Task: estimate the PET-MAD-S 1.6 (machine-learned potential) result for Sn2STe [Cm].
Answer: average volume per atom 29 Å^3/atom

Task: estimate the DFT (LDA) result for Fe3O4 [Fd-3m] (at 5 GPa).
Answer: average volume per atom 9 Å^3/atom
In the lab, Fe3O4 (Fd-3m) at ambient pressure shows a volume of 10.56 Å³/atom (diffraction).

Task: estimate the optPBE-vdW result for Au2ScBO4 [I-4].
Answer: average volume per atom 13 Å^3/atom

Task: estimate the SevenNet-0 (machine-learned potential) result for Fe2CoSi [I-4m2].
Answer: average volume per atom 11 Å^3/atom

Q: What does DFT (LDA) give for Sr3CaLi2 [P4/mmm]?
A: The average volume per atom is 38 Å^3/atom.

Task: estimate the DFT-r2SCAN result for alpha-cristobalite GeO2 [P4_12_12] (+0.75% [100] uniaxial strain).
Answer: average volume per atom 15 Å^3/atom
Experiment gives unstrained GeO2 (P42/mnm) a volume of 9.23 Å³/atom (diffraction).

Task: estimate the DFT-PBEsol result for Ta6C3N [R3].
Answer: average volume per atom 12 Å^3/atom

Q: What does DFT-PBEsol give for Eu4MgSe2Te3 [R3m]?
A: The average volume per atom is 29 Å^3/atom.

Q: What does r2SCAN+SOC give for M-YTaO4 [C2/c]?
A: The average volume per atom is 12 Å^3/atom.
Measurements on YTaO4 (P2/c) find a volume of 12.22 Å³/atom (diffraction).

Q: What does DFT-PBEsol give for Mg2ZnCd2O5 [Imm2]?
A: The average volume per atom is 13 Å^3/atom.

Q: What does vdW-DF give for pyrochlore Sc2Si2O7 [Fd-3m]?
A: The average volume per atom is 10 Å^3/atom.
As measured, Sc2Si2O7 (C2/m) has a volume of 11.47 Å³/atom (diffraction).

Q: What does optB86b-vdW give for Y2NiPtC [P4/mmm]?
A: The average volume per atom is 18 Å^3/atom.